Simulation summary

Compound & Symmetry & Case & Method & Remark & Result & lab value \\
\hline
ScInB₂O₆ & R-3 & - & DFT (r2SCAN) & - & bulk modulus 175 GPa & - \\
Sr4CaGe3 & I4/mcm & - & DFT (r2SCAN) & - & bulk modulus 35 GPa & - \\
SrPb₂B₂O₆ & P-3 & - & r2SCAN+rVV10 & - & shear modulus 17 GPa; Young's modulus 43 GPa & - \\
Cr₅Se₈ & C2/m & - & DFT (r2SCAN) & - & density 4.96 g/cm³; energy above competing phases 14 meV/atom; cohesive energy 3.68 eV/atom; states at Fermi level 0.20 per eV per atom & - \\
VMg₂N₃ & Cmc2₁ & - & r2SCAN, of the electrons alone, at long wavelengths & - & birefringence 0.109; refractive index 2.385 & - \\
Bi₂Se₂S & Pnma & - & DFT (r2SCAN) & - & electronic permittivity by r2SCAN 14.20 & - \\
calcite-type GaBO3 & R-3c & - & hybrid DFT (HSE06) & - & complexity factor of the holes in HSE06 5.0; hole mass in HSE06, in the lightest direction 2.04 mₑ; hole mass in HSE06, in the heaviest direction 3.28 mₑ; least vertical distance from the holes' band to the next, near its edge, in HSE06 0.01 eV; assured complexity factor of the holes in HSE06 2.4; assured density-of-states mass of the holes in HSE06 3.42 mₑ & - \\
BaZn2O3 & Immm & - & a model fitted to full electron-phonon transport (PBEsol, on bands fitted to HSE06's) & - & best power factor with electrons, as a mean over directions, by a model fitted to full matrix elements 2.4 μW/(cm K²) & - \\
AuGdTe₂ & P-42₁m & - & r2SCAN, harmonic & - & lowest optical phonon at Γ (negative if imaginary) by r2SCAN 21 cm⁻¹; highest phonon at Γ without the LO shift by r2SCAN 159 cm⁻¹; lowest phonon among the waves that double the cell (negative if imaginary) by r2SCAN 13 cm⁻¹; most imaginary phonon (negative, or 0 if there is none) by r2SCAN 0 cm⁻¹; top of the phonon spectrum by r2SCAN 174 cm⁻¹; mean phonon frequency by r2SCAN 85 cm⁻¹ & - \\
PbZrO4 & P2/c & temperature: 300, bands: hse06, doping: 18 & Boltzmann transport at a constant relaxation time (r2SCAN's bands fitted to HSE06's, with spin-orbit coupling) & - & Seebeck coefficient with 10¹⁸ holes per cm³ at 300 K from the bands alone 744 μV/K; conductivity mass with 10¹⁸ holes per cm³ at 300 K 2.22 mₑ; complexity factor with 10¹⁸ holes per cm³ at 300 K 5.6; peak power factor with holes at 300 K for 10 fs 32.1 μW/(cm K²); peak power factor with holes at 300 K for 10 fs along the best axis 52.5 μW/(cm K²); ratio of the best axis's peak power factor with holes at 300 K to the worst axis's at that doping 3.3 & - \\
ErFe₃B₄O₁₂ & R32 & - & r2SCAN+U & - & volume 9.9 Å³ per atom & volume 10.03 Å³/atom (296 K, diffraction) \\
LaHBr₂ & P6₃/mmc & - & r2SCAN+rVV10 & - & lattice thermal conductivity in its best direction at 300 K by the Boltzmann equation in r2SCAN 8.90 W/(m K) & - \\
Cr₄MnMgO₈ & F-43m & - & r2SCAN+U & - & largest longitudinal piezoelectric strain coefficient 0.2 pC/N; largest longitudinal piezoelectric stress coefficient 0.03 C/m²; largest transverse coefficient e31,f of a clamped film 0.03 C/m²; hydrostatic piezoelectric coefficient 0.0 pC/N; largest piezoelectric shear coefficient 0.289 pC/N & - \\
Cu2BeGeSe4 & I-4 & - & hybrid DFT (HSE06) & - & formation energy -0.51 eV per atom & - \\
ScV2O6 & Cm & - & r2SCAN+U & without scattering by spins & lattice thermal conductivity along a at 300 K by the Boltzmann equation in r2SCAN+U 2.26 W/(m K); lattice thermal conductivity along b at 300 K by the Boltzmann equation in r2SCAN+U 3.58 W/(m K); lattice thermal conductivity along c at 300 K by the Boltzmann equation in r2SCAN+U 2.98 W/(m K); lattice thermal conductivity in its best direction at 300 K by the Boltzmann equation in r2SCAN+U 3.58 W/(m K); mean lattice thermal conductivity with one isotope of each element at 300 K by the Boltzmann equation in r2SCAN+U 2.84 W/(m K) & - \\
ordered Mg₀.₅Hg₀.₅Se & Pmn2₁ & - & hybrid DFT (HSE06) & - & calculated least direct gap 1.32 eV; calculated band gap with spin-orbit coupling 1.26 eV & - \\
As₂Te₂S & R-3m & - & AMSET without the carriers' screening of phonons (r2SCAN's bands fitted to HSE06's, with spin-orbit coupling) & - & Seebeck coefficient with 10¹⁹ holes per cm³ at 600 K by AMSET 459 μV/K; rate at which polar phonons scatter holes in the pure crystal at 600 K 99.7 per ps; share of polar phonons in the pure crystal's scattering of holes at 600 K 82 %; conductivity with 10¹⁹ holes per cm³ at 600 K by AMSET 49 S/cm & - \\
HgGeTeO₆ & P312 & - & DFT (r2SCAN) & - & density 7.40 g/cm³; energy above competing phases -18 meV/atom; cohesive energy 3.80 eV/atom & - \\
Cr₃FeMn₂O₈ & R-3m & temperature: 300 & hybrid DFT (HSE06) & without scattering by spins & lattice thermal conductivity in its best direction at 300 K by the Boltzmann equation in HSE06 26.46 W/(m K); mean lattice thermal conductivity with one isotope of each element at 300 K by the Boltzmann equation in HSE06 26.45 W/(m K); lattice thermal conductivity along a at 300 K by the Boltzmann equation in HSE06 26.46 W/(m K); lattice thermal conductivity along b at 300 K by the Boltzmann equation in HSE06 26.46 W/(m K); lattice thermal conductivity along c at 300 K by the Boltzmann equation in HSE06 26.13 W/(m K) & - \\
Sr₅As₂P₆ & C2/m & temperature: 600, bands: hse06, carriers: holes, doping: 19 & strained cells' stresses (r2SCAN+rVV10) & - & longitudinal modulus, as AMSET was given it 95 GPa & - \\
LiClO₄ & Cmcm & (111) face & r2SCAN+rVV10 & - & surface energy 0.32 J/m² & - \\
Pt₈Mn & I4/mmm & - & DFT (r2SCAN) & - & density 19.69 g/cm³; energy above competing phases -3 meV/atom; cohesive energy 5.65 eV/atom; states at Fermi level 0.87 per eV per atom & - \\
rock-salt MgS & Fm-3m & - & DFT (r2SCAN) & - & density 2.66 g/cm³; energy above competing phases -842 meV/atom; cohesive energy 4.01 eV/atom & density 2.68 g/cm³ (cubic, theoretical density), cohesive energy 185 kcal/mol (298 K) \\
Na4Mn5O12 & C2/c & - & harmonic phonons in HSE06 (as a correction to r2SCAN's, with PBEsol+U's Born charges) & - & root-mean-square displacement of O along one axis at 298 K by HSE06 0.076 Å; mean frequency of O's phonons by HSE06 478 cm⁻¹ & - \\